DFT results

r2SCAN+rVV10 predicts that Ba3AgGaTe5 (Pnma) has an average volume per atom of 35.4 A^3/atom.
r2SCAN+U predicts that MoO(PO4) (Cc) has an average volume per atom of 12.4 A^3/atom. Experimentally, MoO(PO4) (Cc) has a volume of 12.23 Å³/atom (300 K, diffraction).
r2SCAN predicts that HfZrIr2Sb2 (P-4m2) has an average volume per atom of 21.0 A^3/atom.
r2SCAN predicts that Nd2Hf2O7 (neodymium hafnate) (Fd-3m) has an average volume per atom of 13.8 A^3/atom.